[PBEsol] Nb3Al5 (space group Pmmm): maximum distance from Al to its first-shell neighbors = 3.022 Å
[PET-OMat-S+D3(BJ) (machine-learned potential)] In₃Al₃P₄As₂ (space group Cm), (010) plane strained biaxially by +0.8%: average volume per atom = 23.8 Å^3/atom
[r²SCAN+rVV10] Ta₂Re₂SeTe₇ (space group P3m1), under an applied pressure of 3 GPa: dilatation ΔV/V = -6.266 %
[PBE] Al4TeSeS2 (space group Fmm2) (remark: doubtful: it includes the strain energy of another functional's geometry): formation enthalpy = -0.50 eV/atom
[r2SCAN] Mg₃MnZn₂O₆ (space group P3m1), P3m1-type order, 0% pairs of dissimilar atoms: magnetization M = 0.42 μB/atom
[SevenNet-l3i5 (machine-learned potential)] LiRuGa₂ (space group Fm-3m): average volume per atom = 14.0 Å^3/atom; vs experiment: volume 14.03 Å³/atom (diffraction)
[r2SCAN] La₂CoNi₇Zn₂ (space group P-6m2), (0001) plane strained biaxially by +1%: calculated band gap = 0.00 eV
[PET-OMat-S (machine-learned potential)] CdZnSeTe (space group R3m) (remark: without LO-TO splitting): highest optical phonon frequency at Γ = 194 cm-1
[PET-OMat-S (machine-learned potential)] PdNiSn2 (space group Pmc21): average volume per atom = 18.5 Å^3/atom
[r2SCAN] Ti₂BiAlO₆ (space group P4/mmm), under an applied pressure of 7.5 GPa: calculated band gap = 0.00 eV
[PET-OMAD-S+D3(BJ) (machine-learned potential)] HfSSe (space group P3m1), [1-100] axis strained uniaxially by -1.5%: average volume per atom = 21.2 Å^3/atom
[PET-OMat-S (machine-learned potential)] Al₃In (space group I4/mmm), (001) plane strained biaxially by -1%: strain energy = 0.971 meV per atom, ⟨σ∥⟩ (tension positive) = -0.772 GPa
[GFN1-xTB (tight binding)] AlB₃N₄ (space group Pmm2) (remark: doubtful: it relaxed to a cell whose proportions differ from the given one's by over 8%): average volume per atom = 11.5 Å^3/atom
[vdW-DF-cx] Pb₃ZrTi₂O₉ (space group P-3m1): average volume per atom = 12.9 Å^3/atom
[SevenNet-0 (machine-learned potential)] NbRu (space group P4/mmm), [110] axis strained uniaxially by -1%: average volume per atom = 16.2 Å^3/atom; vs experiment: unstrained NbRu (P4/mmm): volume 15.88 Å³/atom (diffraction)
[PET-OMat-S (machine-learned potential)] MoWO5 (space group Pmma): softest optical mode frequency at q = 0 (negative if unstable) = -68.39 cm-1